{"compound": "trigonal IrLiS₂", "space_group": "P3̄m1", "system": "element: Li", "method": "r²SCAN+rVV10, harmonic", "frequency of the lowest-lying optic mode at the Brillouin-zone centre (r²SCAN, imaginary taken as negative) [cm⁻¹]": 176, "highest zone-centre mode frequency from r²SCAN, neglecting LO–TO splitting [cm⁻¹]": 347, "minimum r2SCAN phonon frequency at cell-doubling zone-boundary points (negative if imaginary) [cm⁻¹]": 42, "frequency of the leading phonon instability in r²SCAN (negative, 0 if no mode is unstable) [cm⁻¹]": 0, "max. phonon freq. (r2SCAN) [cm⁻¹]": 433, "phonon DOS centroid (r2SCAN) [cm⁻¹]": 254}
{"compound": "Cs2RbCaCl5", "space_group": "P4/mmm", "method": "r²SCAN+rVV10, harmonic", "frequency of the lowest-lying optic mode at the Brillouin-zone centre (r²SCAN, imaginary taken as negative) [cm⁻¹]": -19, "highest zone-centre mode frequency from r²SCAN, neglecting LO–TO splitting [cm⁻¹]": 334, "minimum r2SCAN phonon frequency at cell-doubling zone-boundary points (negative if imaginary) [cm⁻¹]": -31, "frequency of the leading phonon instability in r²SCAN (negative, 0 if no mode is unstable) [cm⁻¹]": -31, "max. phonon freq. (r2SCAN) [cm⁻¹]": 356}
{"compound": "cubic Ba₂HfO₆Zr", "space_group": "Fm3̄m", "method": "r²SCAN, harmonic", "frequency of the lowest-lying optic mode at the Brillouin-zone centre (r²SCAN, imaginary taken as negative) [cm⁻¹]": 43, "highest zone-centre mode frequency from r²SCAN, neglecting LO–TO splitting [cm⁻¹]": 808, "minimum r2SCAN phonon frequency at cell-doubling zone-boundary points (negative if imaginary) [cm⁻¹]": 82, "frequency of the leading phonon instability in r²SCAN (negative, 0 if no mode is unstable) [cm⁻¹]": 0, "max. phonon freq. (r2SCAN) [cm⁻¹]": 808, "phonon DOS centroid (r2SCAN) [cm⁻¹]": 280}
{"compound": "monoclinic F₂Hf₂O₄Sr", "space_group": "C2/c", "method": "r²SCAN+rVV10, harmonic", "frequency of the lowest-lying optic mode at the Brillouin-zone centre (r²SCAN, imaginary taken as negative) [cm⁻¹]": 103, "highest zone-centre mode frequency from r²SCAN, neglecting LO–TO splitting [cm⁻¹]": 704, "minimum r2SCAN phonon frequency at cell-doubling zone-boundary points (negative if imaginary) [cm⁻¹]": 51, "frequency of the leading phonon instability in r²SCAN (negative, 0 if no mode is unstable) [cm⁻¹]": 0, "max. phonon freq. (r2SCAN) [cm⁻¹]": 717, "phonon DOS centroid (r2SCAN) [cm⁻¹]": 327}
{"compound": "BaCu2As2", "space_group": "I4/mmm", "method": "r²SCAN, harmonic", "frequency of the lowest-lying optic mode at the Brillouin-zone centre (r²SCAN, imaginary taken as negative) [cm⁻¹]": 26, "highest zone-centre mode frequency from r²SCAN, neglecting LO–TO splitting [cm⁻¹]": 195, "minimum r2SCAN phonon frequency at cell-doubling zone-boundary points (negative if imaginary) [cm⁻¹]": 30, "frequency of the leading phonon instability in r²SCAN (negative, 0 if no mode is unstable) [cm⁻¹]": 0, "max. phonon freq. (r2SCAN) [cm⁻¹]": 197, "phonon DOS centroid (r2SCAN) [cm⁻¹]": 122}
{"compound": "tetragonal PdSe₄SnTl₂", "space_group": "I4/mcm", "system": "element: Tl", "method": "r²SCAN+rVV10, harmonic", "frequency of the lowest-lying optic mode at the Brillouin-zone centre (r²SCAN, imaginary taken as negative) [cm⁻¹]": 20, "highest zone-centre mode frequency from r²SCAN, neglecting LO–TO splitting [cm⁻¹]": 261, "minimum r2SCAN phonon frequency at cell-doubling zone-boundary points (negative if imaginary) [cm⁻¹]": 15, "frequency of the leading phonon instability in r²SCAN (negative, 0 if no mode is unstable) [cm⁻¹]": 0, "max. phonon freq. (r2SCAN) [cm⁻¹]": 268, "phonon DOS centroid (r2SCAN) [cm⁻¹]": 112}
{"compound": "Na3AlF6", "space_group": "P21/c", "method": "r²SCAN, harmonic", "frequency of the lowest-lying optic mode at the Brillouin-zone centre (r²SCAN, imaginary taken as negative) [cm⁻¹]": 74, "highest zone-centre mode frequency from r²SCAN, neglecting LO–TO splitting [cm⁻¹]": 623, "minimum r2SCAN phonon frequency at cell-doubling zone-boundary points (negative if imaginary) [cm⁻¹]": 43, "frequency of the leading phonon instability in r²SCAN (negative, 0 if no mode is unstable) [cm⁻¹]": 0, "max. phonon freq. (r2SCAN) [cm⁻¹]": 681, "phonon DOS centroid (r2SCAN) [cm⁻¹]": 291, "measured": "highest zone-centre phonon 608 cm⁻¹ (powder, 295 K, ATR infrared)"}
{"compound": "tetragonal F₆Mg₂V", "space_group": "P4₂/mnm", "method": "harmonic phonons (r²SCAN, with PBE+U's Born charges)", "frequency of the lowest-lying optic mode at the Brillouin-zone centre (r²SCAN, imaginary taken as negative) [cm⁻¹]": 75, "highest zone-centre mode frequency from r²SCAN, neglecting LO–TO splitting [cm⁻¹]": 572, "minimum r2SCAN phonon frequency at cell-doubling zone-boundary points (negative if imaginary) [cm⁻¹]": 60, "frequency of the leading phonon instability in r²SCAN (negative, 0 if no mode is unstable) [cm⁻¹]": 0, "max. phonon freq. (r2SCAN) [cm⁻¹]": 599, "phonon DOS centroid (r2SCAN) [cm⁻¹]": 314}
{"compound": "ZnRu2Se4S", "space_group": "Pca21", "method": "r²SCAN, harmonic", "frequency of the lowest-lying optic mode at the Brillouin-zone centre (r²SCAN, imaginary taken as negative) [cm⁻¹]": 57, "highest zone-centre mode frequency from r²SCAN, neglecting LO–TO splitting [cm⁻¹]": 360, "minimum r2SCAN phonon frequency at cell-doubling zone-boundary points (negative if imaginary) [cm⁻¹]": 27, "frequency of the leading phonon instability in r²SCAN (negative, 0 if no mode is unstable) [cm⁻¹]": 0, "max. phonon freq. (r2SCAN) [cm⁻¹]": 361, "phonon DOS centroid (r2SCAN) [cm⁻¹]": 207}
{"compound": "(C2H6O)(Cl2)", "space_group": "P2/c", "method": "r²SCAN+D4, harmonic", "frequency of the lowest-lying optic mode at the Brillouin-zone centre (r²SCAN, imaginary taken as negative) [cm⁻¹]": -28, "highest zone-centre mode frequency from r²SCAN, neglecting LO–TO splitting [cm⁻¹]": 3155, "minimum r2SCAN phonon frequency at cell-doubling zone-boundary points (negative if imaginary) [cm⁻¹]": -38, "frequency of the leading phonon instability in r²SCAN (negative, 0 if no mode is unstable) [cm⁻¹]": -38, "max. phonon freq. (r2SCAN) [cm⁻¹]": 3156}
{"compound": "monoclinic ClPdSe", "space_group": "C2/m", "method": "r²SCAN+rVV10, harmonic", "frequency of the lowest-lying optic mode at the Brillouin-zone centre (r²SCAN, imaginary taken as negative) [cm⁻¹]": 46, "highest zone-centre mode frequency from r²SCAN, neglecting LO–TO splitting [cm⁻¹]": 292, "minimum r2SCAN phonon frequency at cell-doubling zone-boundary points (negative if imaginary) [cm⁻¹]": 17, "frequency of the leading phonon instability in r²SCAN (negative, 0 if no mode is unstable) [cm⁻¹]": 0, "max. phonon freq. (r2SCAN) [cm⁻¹]": 295, "phonon DOS centroid (r2SCAN) [cm⁻¹]": 168}
{"compound": "triclinic dysprosium metaborate", "space_group": "P1", "method": "r²SCAN+rVV10, harmonic", "frequency of the lowest-lying optic mode at the Brillouin-zone centre (r²SCAN, imaginary taken as negative) [cm⁻¹]": 110, "highest zone-centre mode frequency from r²SCAN, neglecting LO–TO splitting [cm⁻¹]": 1473, "minimum r2SCAN phonon frequency at cell-doubling zone-boundary points (negative if imaginary) [cm⁻¹]": 24, "frequency of the leading phonon instability in r²SCAN (negative, 0 if no mode is unstable) [cm⁻¹]": 0, "max. phonon freq. (r2SCAN) [cm⁻¹]": 1555, "phonon DOS centroid (r2SCAN) [cm⁻¹]": 621}